First-principles data

r²SCAN+D3(BJ)-ATM run on Mg2 O2 S3 Zn3 (P1) finished: atomic volume = 16 Å^3/atom
MACE-MPA-0+D3(BJ) (machine-learned potential) run on Al2 As7 Ga5 In1 Sb1 (Pm) finished: atomic volume = 24 Å^3/atom
PET-OMat-S (machine-learned potential) run on intermetallic YScZnIn (F4̄3m) finished: atomic volume = 23 Å^3/atom
PET-OMAD-S (machine-learned potential) run on zirconium iridium phosphide Zr₂IrP (P2₁/m) finished: atomic volume = 18 Å^3/atom
HSE06+D3 run on BiSbS3 (C2/m) finished: atomic volume = 26 Å^3/atom
PET-MAD-S 1.6 (machine-learned potential) run on Y4Al3Zn3 (Amm2) finished: atomic volume = 22 Å^3/atom
DFT (PBEsol) run on YZrAs (P4/nmm) finished: atomic volume = 22 Å^3/atom
PET-OMAD-S (machine-learned potential) run on Pb7 Se6 Te1 (C2/m) finished: atomic volume = 29 Å^3/atom
HSE12s run on intermetallic TiBi (P2₁3) finished: atomic volume = 21 Å^3/atom
DFT (r2SCAN) run on intermetallic Zr₂Co₂Sn (P4/mbm) finished: atomic volume = 17 Å^3/atom
DFT (r2SCAN) run on intermetallic Y₅Au₄Al (P4/mmm) finished: atomic volume = 23 Å^3/atom
DFT (PBEsol) run on intermetallic ScCo₂Mg (Cmcm) finished: atomic volume = 14 Å^3/atom
DFT (r2SCAN) run on lithium titanium nitride Li₂TiN₂ (P3̄m1) finished: atomic volume = 9 Å^3/atom
r²SCAN+rVV10 run on Ge1 Si2 Sn3 (I4̄m2) finished: atomic volume = 28 Å^3/atom
DFT (PBEsol) run on C1 N1 Nb2 (P6̄m2) finished: atomic volume = 11 Å^3/atom
DFT (r2SCAN) run on roquesite (CuInS₂) finished: atomic volume = 21 Å^3/atom [lab value: volume 21.20 Å³/atom (diffraction)]
DFT (PBEsol) run on intermetallic CaCo₄In₆ (I4̄2m) finished: atomic volume = 19 Å^3/atom
PET-OMat-S (machine-learned potential) run on intermetallic Ir₄PtCu (Amm2) finished: atomic volume = 14 Å^3/atom
MACE-MPA-0 (machine-learned potential) run on intermetallic Ni₃Fe₂Co (P1) finished: atomic volume = 11 Å^3/atom
DFT (r2SCAN) run on intermetallic AgSnBi (R3̄m) finished: atomic volume = 29 Å^3/atom
PET-OMAD-S (machine-learned potential) run on fluorite-type PtSn2 (Fm-3m) finished: atomic volume = 22 Å^3/atom [lab value: volume 22.25 Å³/atom (diffraction)]
DFT (PBEsol) run on gold tin antimonide Au₃Sn₂Sb (C2/c) finished: atomic volume = 25 Å^3/atom
r²SCAN+rVV10 run on Co3LiGa2 (P4/mmm) (remark: doubtful) finished: atomic volume = 11 Å^3/atom
r²SCAN+D3(BJ)-ATM run on As1 C2 Mo6 P1 (Amm2) finished: atomic volume = 13 Å^3/atom
DFT (r2SCAN) run on intermetallic YAgPd₄Bi₂ (P4/mmm) finished: atomic volume = 20 Å^3/atom
DFT (PBEsol) run on intermetallic RhPt₂Zn (I4/mmm) finished: atomic volume = 14 Å^3/atom
hybrid DFT (HSE06) run on strontium sulfide SrS (P6₃/mmc) finished: atomic volume = 28 Å^3/atom [lab value: SrS (Fm-3m): volume 27.27 Å³/atom (diffraction)]
DFT (r2SCAN) run on Ag1 As1 Se1 (Pnma) finished: atomic volume = 26 Å^3/atom
hybrid DFT (HSE06) run on intermetallic CaMg₅Ga₂ (C2/m) finished: atomic volume = 23 Å^3/atom
DFT (r2SCAN) run on intermetallic TiW₅Cu₂ (P4̄m2) finished: atomic volume = 15 Å^3/atom
DFT (PBEsol) run on As2 Bi1 Ga4 P1 (P4̄2m) finished: atomic volume = 24 Å^3/atom
DFT (r2SCAN) run on CsO4Br (I41/amd) finished: atomic volume = 20 Å^3/atom [lab value: volume 20.42 Å³/atom (diffraction)]